{"compound": "ordered Sb2Se0.5S2.5", "space_group": "P21/m", "method": "PET-OMat-S+D3(BJ) (machine-learned potential)", "volume [Å³/atom]": 23.9}
{"compound": "cubic SrTiO3", "space_group": "Pm-3m", "system": "-2% uniaxial strain along [110]", "method": "PBEsol", "mean electron mass [m_e]": 0.53, "observed": "SrTiO3 (Pm-3m): electron mass = 1.8 mₑ (roughly, a density-of-states mass, at light doping, below 9 K, from the electronic specific heat, on Nb-doped single crystals)"}
{"compound": "ordered Si0.5Ge0.5", "space_group": "P-3m1", "method": "HSE03", "calculated band gap [eV]": 0.87, "observed": "Si0.5Ge0.5 (alloy, amorphous): optical gap = 1.45 eV (film, hydrogenated a-Si,Ge:H, about 50 at.% Ge, glow discharge, Tauc plot)"}
{"compound": "Co1 Ni1 Si4 Zr2", "space_group": "Pm", "system": "+1.5% biaxial strain in the (001) plane", "method": "LDA", "density of states within about 0.2 eV of the Fermi level [states/eV per atom]": 0.351}
{"compound": "Ba2 O6 Ti1 Zr1", "space_group": "Amm2", "system": "-1.5% biaxial strain in the (001) plane", "method": "PET-OMat-S (machine-learned potential)", "energy relative to the unstrained cell [meV/atom]": 6.028, "mean in-plane stress, positive in tension [GPa]": -4.544}
{"compound": "SiS2-type beryllium dichloride", "system": "+2% biaxial strain in the (100) plane, other dimensions held", "method": "LDA", "hole mass (harmonic mean over directions) [m_e]": 3.042}
{"compound": "H8 Mg1 Y2", "system": "two-dimensional crystal", "method": "PBEsol", "lowest optical phonon at the zone centre (negative if imaginary) [cm⁻¹]": -312.8}
{"compound": "Bi2 Ge1 Te4", "system": "two-dimensional crystal, -0.8% uniaxial strain in its plane, at right angles to a shortest lattice vector", "method": "GLLB-SC", "remark": "doubtful: the k-points may have missed a band edge, or a crossing of bands", "hole mass (harmonic mean over directions) [m_e]": 0.519}
{"compound": "S1 Sb1 Sc1 Te2", "space_group": "Pm", "method": "MACE-MPA-0 (machine-learned potential)", "energy of formation [eV/atom]": -0.78}
{"compound": "Ti4N4SO", "space_group": "Cm", "system": "+3.38% shear strain between [001] and [010]", "method": "PBE", "remark": "doubtful", "hole mass (harmonic mean over directions) [m_e]": 3.304}
{"compound": "In2GaAlSb4", "space_group": "P-4m2", "method": "LDA", "bulk modulus [GPa]": 51}
{"compound": "Hf1 O6 Sn1 Sr2", "space_group": "P4/mbm", "method": "TPSS", "remark": "doubtful: it includes the strain energy of another functional's geometry", "energy of formation [eV/atom]": -2.89}
{"compound": "Al2TaNbO8", "space_group": "Cm", "system": "+3% uniaxial strain along [100]", "method": "HSE06@PBE", "calculated band gap [eV]": 4.91}
{"compound": "Ge3 Ir4 Ni4 Si5", "space_group": "Pm", "system": "+5.4% shear strain between [100] and [001]", "method": "PBEsol", "mean distance to the nearest neighbour [Å]": 2.348, "shortest distance from Ni to its first shell of neighbours [Å]": 2.263, "longest distance from Ni to its first shell of neighbours [Å]": 2.975}
{"compound": "ScGe2SbSe5", "space_group": "P3m1", "method": "rev-vdW-DF2", "volume [Å³/atom]": 24.1}
{"compound": "Au4 Ga6 Rb1", "space_group": "P-6m2", "method": "PET-OMat-S (machine-learned potential)", "energy of formation [eV/atom]": -0.26}
{"compound": "Mo2S3Se", "space_group": "P3m1", "method": "PBE0", "calculated band gap [eV]": 1.91, "observed": "Mo2S3Se (alloy, P63/mmc): optical gap = 1.79 eV (1 layer, photoluminescence)"}
{"compound": "Ta2O5 (ditantalum pentoxide)", "space_group": "Pmmn", "system": "-1.5% uniaxial strain along [001], other dimensions held", "method": "PBE", "mean distance to the nearest neighbour [Å]": 1.941, "shortest distance from Ta to its first shell of neighbours [Å]": 1.913, "longest distance from Ta to its first shell of neighbours [Å]": 2.226}
{"compound": "AgCoAl", "space_group": "R3m", "method": "EAM (force field)", "remark": "doubtful: it relaxed to a cell whose proportions differ from the given one's by over 8%", "bulk modulus [GPa]": 126}
{"compound": "ordered CdS0.5Te0.5", "space_group": "P3m1", "system": "-0.5% uniaxial strain along [11-20]", "method": "PBEsol", "lattice constant a [Å]": 4.364, "lattice constant c [Å]": 14.28, "density [g/cm³]": 5.442, "mean distance to the nearest neighbour [Å]": 2.623, "shortest distance from Cd to its first shell of neighbours [Å]": 2.517, "longest distance from Cd to its first shell of neighbours [Å]": 2.825}
{"compound": "Be2 O2 S1 Se1", "space_group": "R3m", "method": "r2SCAN", "remark": "doubtful: it includes the strain energy of another functional's geometry", "energy of formation [eV/atom]": -0.67}
{"compound": "ZnO (zinc monoxide)", "system": "-1.6% biaxial strain in the (0001) plane", "method": "SevenNet-l3i5+D3(BJ) (machine-learned potential)", "remark": "without LO-TO splitting", "top optical phonon [cm-1]": 544, "observed": "ZnO (P63mc): highest zone-centre phonon = 552 cm⁻¹ (the silent B1 mode, at 10 K, by inelastic neutron scattering, on a single crystal)"}
{"compound": "Mo1 Se4 V1", "space_group": "Pc", "system": "on the lattice of ZrVSe4", "method": "SCAN", "net moment [μB/atom]": 0.50}
{"compound": "As2 Ga3 P1", "space_group": "P3m1", "method": "MS2", "calculated smallest direct gap [eV]": 0.964}
{"compound": "Ge2Sb2Te5 (GST225)", "space_group": "Cm", "system": "+3% uniaxial strain along [001]", "method": "r2SCAN", "volume [Å³/atom]": 32.4}
{"compound": "Fe1 Ti1", "space_group": "Pm-3m", "method": "PBEsol", "calculated band gap [eV]": 0.00, "observed": "band gap = 0 eV (CsCl type, a metal, no gap)"}
{"compound": "ZnSiN2 (zinc silicon nitride)", "space_group": "R3m", "system": "at 5 GPa", "method": "PET-OMat-S (machine-learned potential)", "volume [Å³/atom]": 10.5}
{"compound": "Ge2 Hf1 Si6 W3", "space_group": "Cm", "method": "PBEsol", "density [g/cm³]": 10.07, "mean distance to the nearest neighbour [Å]": 2.625, "lattice constant a [Å]": 8.043, "lattice constant b [Å]": 4.635, "lattice constant c [Å]": 9.235, "β of the conventional cell [°]": 90.03}
{"compound": "C2 Hf1 Nb1", "space_group": "P4/mmm", "system": "+4.5% biaxial strain in the (001) plane", "method": "PBEsol", "volume [Å³/atom]": 12.4}
{"compound": "ordered MoSe1.25Te0.75", "space_group": "P3m1", "system": "+1.2% biaxial strain in the (0001) plane", "method": "PBE+D3(BJ)", "volume [Å³/atom]": 21.6}
{"compound": "Au1 Cu1 In2 O4", "space_group": "C2/m", "system": "-0.8% uniaxial strain along [100]", "method": "PBEsol", "energy relative to the unstrained cell [meV/atom]": 0.614, "uniaxial stress, positive in tension [GPa]": -1.486}
{"compound": "o-hafnium(IV) oxide", "space_group": "Pca21", "method": "SCAN", "calculated band gap [eV]": 4.87, "observed": "HfO2 (phase not stated): band gap = 5.8 eV"}